Calculated properties

formula, method, elastic stiffness coefficient c44 [GPa], Poisson's ratio (Voigt–Reuss–Hill average), longitudinal wave speed c_L in a polycrystal [km s⁻¹], "speed of sound (shear waves, polycrystal) [km s⁻¹]", Debye temperature from elastic constants [K], measured
W, r2SCAN, 152.0, 0.286, 5.278, 2.887, 380.6, "C44 = 160.7 GPa (single crystal, 298 K), Poisson's ratio = 0.28 (polycrystal, 295 K), longitudinal speed of sound = 5.41 km/s (bulk (plate) velocity, drawn), transverse speed of sound = 2870 m/s (bcc), Debye temperature = 310 K (3-layer polytype, calorimetric, fitted where Cm = half of 3R)"